First-principles data

Compound; Space group; Theory; Remark; Result; observed
betaI-lithium cobalt silicate; -; r²SCAN+U; -; "hydrostatic pressure coefficient of the energy gap 0.0 meV/GPa; calculated band-gap deformation potential dE_g/d ln V 0.00 eV; calculated logarithmic volume derivative of the minimum direct bandgap -0.16 eV; relative change in magnetic moment per unit volumetric strain, (dM/M)/(dV/V) 0.04; K 96.5 GPa"; -
Ag2 Cd1 Se2 Si1 Te2; Fmm2; r²SCAN+rVV10; -; "hydrostatic pressure coefficient of the energy gap 44.1 meV/GPa; calculated band-gap deformation potential dE_g/d ln V -2.28 eV; calculated logarithmic volume derivative of the minimum direct bandgap -2.19 eV; K 51.6 GPa"; -
europium hydride bromide (EuHBr); P4/nmm; r2SCAN meta-GGA; -; "hydrostatic pressure coefficient of the energy gap -63.0 meV/GPa; calculated band-gap deformation potential dE_g/d ln V 2.26 eV; calculated logarithmic volume derivative of the minimum direct bandgap 1.98 eV; relative change in magnetic moment per unit volumetric strain, (dM/M)/(dV/V) 0.00; K 35.9 GPa"; -
rhombohedral holmium oxyfluoride; -; r2SCAN meta-GGA; 4f levels left out; "hydrostatic pressure coefficient of the energy gap 11.0 meV/GPa; calculated band-gap deformation potential dE_g/d ln V -1.72 eV; calculated logarithmic volume derivative of the minimum direct bandgap -1.72 eV; K 157 GPa"; -
Ca1 Fe1 O6 Te1; P312; r²SCAN+U; -; "hydrostatic pressure coefficient of the energy gap -0.2 meV/GPa; calculated band-gap deformation potential dE_g/d ln V 0.02 eV; calculated logarithmic volume derivative of the minimum direct bandgap -0.17 eV; relative change in magnetic moment per unit volumetric strain, (dM/M)/(dV/V) 0.15; K 97.6 GPa"; -
H6 O16 S4 Zn1; P21/c; r²SCAN+rVV10; -; "hydrostatic pressure coefficient of the energy gap 59.6 meV/GPa; calculated band-gap deformation potential dE_g/d ln V -1.28 eV; calculated logarithmic volume derivative of the minimum direct bandgap -2.05 eV; K 21.5 GPa"; -
Ca4 N2 S1; Cmcm; r2SCAN meta-GGA; -; "hydrostatic pressure coefficient of the energy gap 13.1 meV/GPa; calculated band-gap deformation potential dE_g/d ln V -0.93 eV; calculated logarithmic volume derivative of the minimum direct bandgap -1.38 eV; K 71.5 GPa"; -
Ba2 Cr1 O6 Sb1; Fm-3m; r²SCAN+U; -; "hydrostatic pressure coefficient of the energy gap 19.4 meV/GPa; calculated band-gap deformation potential dE_g/d ln V -3.13 eV; calculated logarithmic volume derivative of the minimum direct bandgap -3.13 eV; relative change in magnetic moment per unit volumetric strain, (dM/M)/(dV/V) 0.17; K 162 GPa"; -
HgAsP; P1; r2SCAN meta-GGA; -; "hydrostatic pressure coefficient of the energy gap -168 meV/GPa; calculated band-gap deformation potential dE_g/d ln V 5.26 eV; calculated logarithmic volume derivative of the minimum direct bandgap 4.28 eV; K 31.3 GPa"; -
As1 Fe1 Nb1; F-43m; r2SCAN meta-GGA; -; "hydrostatic pressure coefficient of the energy gap -1.5 meV/GPa; calculated band-gap deformation potential dE_g/d ln V 0.31 eV; calculated logarithmic volume derivative of the minimum direct bandgap -1.63 eV; K 202 GPa"; -
rhombohedral lithium niobate; R3c; r2SCAN meta-GGA; -; "hydrostatic pressure coefficient of the energy gap 7.0 meV/GPa; calculated band-gap deformation potential dE_g/d ln V -0.81 eV; K 116 GPa"; bulk modulus 112 GPa
Mg1 Ni3 O14 P4; P21/c; r²SCAN+U; -; "hydrostatic pressure coefficient of the energy gap 13.3 meV/GPa; calculated band-gap deformation potential dE_g/d ln V -1.53 eV; calculated logarithmic volume derivative of the minimum direct bandgap -1.58 eV; relative change in magnetic moment per unit volumetric strain, (dM/M)/(dV/V) -0.01; K 115 GPa"; -
Ba(ClO4)2·3H2O; P63/m; r2SCAN meta-GGA; -; "hydrostatic pressure coefficient of the energy gap 123 meV/GPa; calculated band-gap deformation potential dE_g/d ln V -3.38 eV; calculated logarithmic volume derivative of the minimum direct bandgap -3.16 eV; K 27.6 GPa"; -
Dy2HfS5; Pnma; r2SCAN meta-GGA; 4f levels left out; "hydrostatic pressure coefficient of the energy gap -18.1 meV/GPa; calculated band-gap deformation potential dE_g/d ln V 1.69 eV; calculated logarithmic volume derivative of the minimum direct bandgap 1.69 eV; K 93.1 GPa"; -
Co1 O8 P2 Sr2; P21/c; r²SCAN+U; -; "hydrostatic pressure coefficient of the energy gap -5.7 meV/GPa; calculated band-gap deformation potential dE_g/d ln V 0.41 eV; calculated logarithmic volume derivative of the minimum direct bandgap 0.19 eV; relative change in magnetic moment per unit volumetric strain, (dM/M)/(dV/V) 0.00; K 72.7 GPa"; -
K1 O8 S2 Sc1; P-3m1; r2SCAN meta-GGA; -; "hydrostatic pressure coefficient of the energy gap -1.3 meV/GPa; calculated band-gap deformation potential dE_g/d ln V 0.03 eV; calculated logarithmic volume derivative of the minimum direct bandgap -0.26 eV; K 23.4 GPa"; -
Be5 Pt1; F-43m; r2SCAN meta-GGA; -; "hydrostatic pressure coefficient of the energy gap 12.3 meV/GPa; calculated band-gap deformation potential dE_g/d ln V -2.14 eV; calculated logarithmic volume derivative of the minimum direct bandgap -1.18 eV; K 174 GPa"; -
Br1 F2 Na1 Pb1; P4mm; r2SCAN meta-GGA; -; "hydrostatic pressure coefficient of the energy gap 34.5 meV/GPa; calculated band-gap deformation potential dE_g/d ln V -1.10 eV; calculated logarithmic volume derivative of the minimum direct bandgap -3.19 eV; K 31.8 GPa"; -
CoBr2·4H2O; P21/c; r²SCAN+U+rVV10; -; "hydrostatic pressure coefficient of the energy gap -50.5 meV/GPa; calculated band-gap deformation potential dE_g/d ln V 0.92 eV; calculated logarithmic volume derivative of the minimum direct bandgap 0.65 eV; relative change in magnetic moment per unit volumetric strain, (dM/M)/(dV/V) -0.01; K 18.3 GPa"; -
As2 Mo1 O7; P21/c; r²SCAN+U+rVV10; -; "hydrostatic pressure coefficient of the energy gap -14.5 meV/GPa; calculated band-gap deformation potential dE_g/d ln V 0.43 eV; calculated logarithmic volume derivative of the minimum direct bandgap 1.68 eV; K 29.4 GPa"; -
NiBr2; R-3m; r²SCAN+U+rVV10; -; "hydrostatic pressure coefficient of the energy gap -29.2 meV/GPa; calculated band-gap deformation potential dE_g/d ln V 0.68 eV; calculated logarithmic volume derivative of the minimum direct bandgap 0.11 eV; relative change in magnetic moment per unit volumetric strain, (dM/M)/(dV/V) 0.05; K 23.2 GPa"; bulk modulus 26.8 GPa
As2 Cu1 F12 O4 Se2; C2; r2SCAN meta-GGA; -; "hydrostatic pressure coefficient of the energy gap -56.9 meV/GPa; calculated band-gap deformation potential dE_g/d ln V 1.01 eV; calculated logarithmic volume derivative of the minimum direct bandgap 1.01 eV; relative change in magnetic moment per unit volumetric strain, (dM/M)/(dV/V) 0.02; K 17.8 GPa"; -
Bi1 Mg1 O12 P3 Ti1; R3c; r2SCAN meta-GGA; -; "hydrostatic pressure coefficient of the energy gap 38.7 meV/GPa; calculated band-gap deformation potential dE_g/d ln V -3.93 eV; calculated logarithmic volume derivative of the minimum direct bandgap -3.93 eV; K 101 GPa"; -
La2TiPdAs2O2; P-4m2; r2SCAN meta-GGA; -; "hydrostatic pressure coefficient of the energy gap 3.9 meV/GPa; calculated band-gap deformation potential dE_g/d ln V -0.33 eV; calculated logarithmic volume derivative of the minimum direct bandgap 0.54 eV; K 84.8 GPa"; -
dicalcium silicate (Ca2SiO4); P21/m; r2SCAN meta-GGA; -; "hydrostatic pressure coefficient of the energy gap 31.5 meV/GPa; calculated band-gap deformation potential dE_g/d ln V -3.22 eV; calculated logarithmic volume derivative of the minimum direct bandgap -3.22 eV; K 102 GPa"; Ca2SiO4 (P21/c): bulk modulus 103 GPa (powder)
tetragonal Na3SbS4; P-421c; r2SCAN meta-GGA; -; "hydrostatic pressure coefficient of the energy gap -30.0 meV/GPa; calculated band-gap deformation potential dE_g/d ln V 0.70 eV; calculated logarithmic volume derivative of the minimum direct bandgap 0.70 eV; K 23.2 GPa"; -
O8 Sn1 Ti3; Immm; r2SCAN meta-GGA; -; "hydrostatic pressure coefficient of the energy gap 9.2 meV/GPa; calculated band-gap deformation potential dE_g/d ln V -2.05 eV; calculated logarithmic volume derivative of the minimum direct bandgap -2.05 eV; K 223 GPa"; -
Al1 As8 Ga7; F-43m; r2SCAN meta-GGA; -; "hydrostatic pressure coefficient of the energy gap 104 meV/GPa; calculated band-gap deformation potential dE_g/d ln V -7.56 eV; K 72.8 GPa"; -
C30H28N2NiS4; P-1; r²SCAN+rVV10; -; "hydrostatic pressure coefficient of the energy gap -2.1 meV/GPa; calculated band-gap deformation potential dE_g/d ln V 0.02 eV; calculated logarithmic volume derivative of the minimum direct bandgap 0.01 eV; K 11.4 GPa"; -
copper metaphosphate (CuP2O6); C2/c; r2SCAN meta-GGA; -; "hydrostatic pressure coefficient of the energy gap 23.9 meV/GPa; calculated band-gap deformation potential dE_g/d ln V -0.77 eV; calculated logarithmic volume derivative of the minimum direct bandgap -0.98 eV; relative change in magnetic moment per unit volumetric strain, (dM/M)/(dV/V) -0.02; K 32.2 GPa"; -
O12 P4 W1; C2/c; r²SCAN+U; -; "hydrostatic pressure coefficient of the energy gap 43.3 meV/GPa; calculated band-gap deformation potential dE_g/d ln V -1.74 eV; calculated logarithmic volume derivative of the minimum direct bandgap -1.73 eV; relative change in magnetic moment per unit volumetric strain, (dM/M)/(dV/V) -0.05; K 40.1 GPa"; -
O2 S3 Sb2 Sr2; C2/m; r2SCAN meta-GGA; -; "hydrostatic pressure coefficient of the energy gap -23.6 meV/GPa; calculated band-gap deformation potential dE_g/d ln V 1.10 eV; calculated logarithmic volume derivative of the minimum direct bandgap 0.28 eV; K 46.5 GPa"; -